Q: What does r2SCAN meta-GGA give for BaHfAs2O8 in P-3m1?
A: The calculated Eg (direct) is 4.679 eV.

Q: What does DFT-LDA give for chalcopyrite AgInSe₂?
A: The V/N is 27.0 A^3/atom.
Measurements on it find a volume of 27.00 Å³/atom (diffraction).

Task: estimate the DFT (PBEsol) result for V₅NiSi₂ in P4̄m2.
Answer: bulk modulus B0 211 GPa

Q: What does DSH give for TlSbF₄ in C2?
A: The calculated Eg (direct) is 6.611 eV.